compound; symmetry; case; functional; remark; mean atomic volume [Å³/atom]; experiment
BaFe2HfO6; R32; -; PET-OMat-S (machine-learned potential); not the ground state; 12.5; -
AuScSn2O6; Pmm2; at p = 10 GPa; DFT (PBEsol); -; 12.1; -
GeCdZn4O6; R3; -; CHGNet 0.3.0 (machine-learned potential); -; 13.3; -
tantalum pentoxide; Pmmn; +1.5% equibiaxial strain in (001); DFT (PBEsol); -; 14.2; unstrained Ta2O5 (Pmmm): volume = 12.73 Å³/atom (diffraction)
HfAl; P-6m2; under uniaxial strain of +1% in the [1-100] direction; PET-OMat-S (machine-learned potential); -; 19.7; -
LiCuMn2O4; P-1; -; PET-OMat-S (machine-learned potential); -; 12.1; -
Ru5Rh; P-3m1; -2.4% equibiaxial strain in (0001); PET-OMat-S (machine-learned potential); -; 13.3; -
K2NiF4-type barium orthostannate; -; +3% equibiaxial strain in (001); rigid-ion Morse (force field); -; 17.1; unstrained Ba2SnO4 (I4/mmm): volume = 16.17 Å³/atom (diffraction)
rhombohedral molybdenum disulfide; -; +2.25% equibiaxial strain in (0001); DFT-LDA; -; 17.3; unstrained MoS2 (R3m): volume = 17.68 Å³/atom (diffraction)
α-LiAlO2; R-3m; -2.4% biaxial strain in the (0001) plane; rigid-ion Morse (force field); -; 7.7; unstrained LiAlO2 (P41212): volume = 10.43 Å³/atom (345 K, diffraction)
indium monotelluride; Fm-3m; -; DFT (PBE); -; 31.0; volume = 29.22 Å³/atom (diffraction)
HfTa2ZrSi4; Pmm2; +2% equibiaxial strain in (001); DFT-LDA; -; 16.6; -
sodium manganese dioxide; P-1; -2.4% equibiaxial strain in (001); DFT (PBEsol); -; 10.4; unstrained NaMnO2 (C2/m): volume = 10.70 Å³/atom (diffraction)
Hf2ZrTi2N5; Imm2; +3% biaxial strain in the (001) plane; DFT (PBEsol); -; 11.1; -
Ti2RhAl; P4/mmm; -; DFT (PBE); -; 15.6; -
ordered Ge2.5Si0.5N4; Pm; -; revPBE; -; 12.5; -
ordered Sn0.2Ge0.6Si0.2; R3m; -; DFT-LDA; -; 23.8; -
sphalerite-type cadmium selenide; -; under uniaxial strain of -0.5% in the [110] direction; bond-order (force field); -; 27.6; unstrained CdSe (P63mc): volume = 28.05 Å³/atom (diffraction)
AlB3N2As2; Pmm2; -; r²SCAN+rVV10; -; 12.9; -
Mg3CuO4; Cm; -; DFT (PBEsol); -; 10.9; -
CsCl-type NiMn; -; at p = 5 GPa; PET-OMat-S (machine-learned potential); -; 12.0; NiMn (Pm-3m) at ambient pressure: volume = 13.23 Å³/atom (diffraction)
Sr2ZrHfO6; P4/mmm; at 4 GPa; r2SCAN meta-GGA; -; 13.8; -
CaHfNP; R3m; -; DFT (PBE); -; 16.6; -
AuAgCu2In2; P-6m2; -; DFT (PBE); -; 18.1; -
Au2PbGeSe4; I-4; -; PET-MAD-S 1.6 (machine-learned potential); -; 28.1; -
Mg2Ni3Ga; R-3m; under uniaxial strain of +1.5% in the [1-100] direction; DFT-LDA; -; 13.1; -
Sr2TiSnO6; I4/m; -0.5% biaxial strain in the (001) plane; DFT (PBEsol); -; 12.4; -
Co3Fe; P-3m1; -; PET-OMat-S (machine-learned potential); -; 11.0; -
VTaN2; P-3m1; -; DFT-LDA; -; 9.4; -
CdAl2SnO6; P-3m1; -; MACE-MPA-0+D3(BJ) (machine-learned potential); -; 11.6; -
double perovskite LiSr2ReO6; Fm-3m; under uniaxial strain of +2% in the [111] direction; r2SCAN meta-GGA; -; 12.2; -
YIn2GaO6; R3; -; MACE-MPA-0 (machine-learned potential); -; 12.8; -